GGA-PBEsol gives monoclinic ordered Hf0.5Zr0.5GeO4 (space group No. 8) a low-frequency dielectric constant of 12.7. GGA-PBEsol gives monoclinic RbSe4TeTl (space group No. 8) (remark: doubtful) a low-frequency dielectric constant of 29.9. r2SCAN meta-GGA gives cubic AgF6Fr2Ga (space group No. 225) a low-frequency dielectric constant of 8.3. r2SCAN meta-GGA gives 4H-SZn (uniaxial [11-20] strain of +2%, laterally clamped) a low-frequency dielectric constant of 8.7. When unstrained SZn (cubic, F-43m) is measured, the static permittivity is 8.2 (single crystal, free (constant stress)). GGA-PBEsol gives scheelite-type HfO4Si a low-frequency dielectric constant of 14.9. As measured, HfO4Si (I41/amd) has a static permittivity of 9.71 (powder, LCR meter at 1 MHz). r2SCAN meta-GGA gives cubic BN (space group No. 216) (uniaxial strain ε = +2% along [001]) a low-frequency dielectric constant of 7.0. Experiment gives unstrained BN (cubic, F-43m) a static permittivity of 7.1 (300 K, IR reflectivity). GGA-PBEsol predicts that monoclinic CuNbO3 (space group No. 12) (remark: doubtful) has a low-frequency dielectric constant of 18.6. PBEsol+U gives anatase TiO2 (space group I41/amd) (+1.5% uniaxial strain along [100]) a low-frequency dielectric constant of 31.3. When unstrained TiO2 (anatase, I41/amd) is measured, the static permittivity is 31 (298 K, at 1 MHz). GGA-PBEsol predicts that orthorhombic ordered Mg0.2Cd0.8Te0.2S0.8 (space group No. 44) (remark: doubtful) has a low-frequency dielectric constant of 9.7. r2SCAN meta-GGA gives orthorhombic O6V2Zn (space group No. 38) ((001) in-plane biaxial strain of +1%) a low-frequency dielectric constant of 14.5. Experiment gives unstrained O6V2Zn (C2/m) a static permittivity of 14.6 (polycrystal, microwave dielectric measurement). GGA-PBEsol predicts that tetragonal CaO8TiV2 (space group No. 119) has a low-frequency dielectric constant of 38.2. r2SCAN meta-GGA gives Ga2Se2Te (space group I41md) (+1% uniaxial strain along [001], other dimensions held) a low-frequency dielectric constant of 8.7. GGA-PBEsol gives orthorhombic ordered BaS0.25Se0.75 (space group No. 65) ((100) in-plane biaxial strain of +2.4%, no out-of-plane cell relaxation) a low-frequency dielectric constant of 16.0. r2SCAN meta-GGA gives β-Al2O5Ti (space group No. 63) (uniaxial strain ε = -1.2% along [010]) a low-frequency dielectric constant of 14.0. DFT-LDA predicts that cubic Br3Ca3P (space group No. 221) (uniaxial [001] strain of -1.5%, laterally clamped) (remark: doubtful) has a low-frequency dielectric constant of 11.3. GGA-PBEsol predicts that cubic Ba2O6PbZr (space group No. 225) has a low-frequency dielectric constant of 50.4.